DFT results

Crystal & Symmetry & System & Method & Remark & Result & experiment \\
\hline
Ag5LaS4 & C2/m & - & HSE06 & - & calculated E_g (direct) 1.192 eV & - \\
Ni4Ru3FeTa4Mg4 & P-43m & - & PBEsol & - & D(E) averaged from about 0.4 eV below to about 0.4 eV above E_F 0.673 states/eV per atom & - \\
CuHfZr & P4/nmm & - & PET-OMat-S (machine-learned potential) & - & ΔE_f -0.15 eV atom⁻¹ & - \\
ReVMo2S8 & Imm2 & - & r²SCAN+D3(BJ) & - & arithmetic mean of the Voigt and Reuss shear moduli 41.28 GPa; E_VRH 100.5 GPa; Poisson's ratio (Voigt–Reuss–Hill average) 0.217 & - \\
SnGaPt4Y4 & P4/mnc & - & OFR2 & - & calculated E_g 0.00 eV & - \\
CdTe & R-3m & - & HSE06+D3 & - & lattice parameter a 4.642 Å; c lattice constant 21.19 Å; ρ_calc 6.049 g/cc; average nearest-neighbor distance 2.826 Å & CdTe (F-43m): density 5.86 g/cm³ (300 K) \\
Ni3Pt4Co & I4/mmm & P = 1.5 GPa & optPBE-vdW & - & D(E) averaged from about 0.2 eV below to about 0.2 eV above E_F 1.408 states/eV per atom; spin polarization ratio near the Fermi energy -55.26 %; largest atomic spin magnetic moment 1.845 μB & - \\
Ru6Pd & R-3m & - & PET-OMAD-S (machine-learned potential) & - & compression modulus 297 GPa & - \\
C5H12O4 & I-4 & P = 6 GPa & HSE06+D3 & - & electron effective mass m* 0.76 m0 & - \\
ordered Ba0.5Sr0.5Zr0.5Ti0.5O3 & F-43m & +3% uniaxial deformation along [001] & r²SCAN & - & calculated E_g 2.74 eV & - \\
Cs3RbNa2BiAs & P3m1 & - & MACE-MPA-0 (machine-learned potential) & - & compression modulus 10 GPa & - \\
K2NiF4-type NiLa2O4 & - & - & LDA+U & not the ground state & largest atomic spin magnetic moment 1.772 μB & NiLa2O4 (P42/ncm): ordered moment 1.7 μB (for Ni, roughly) \\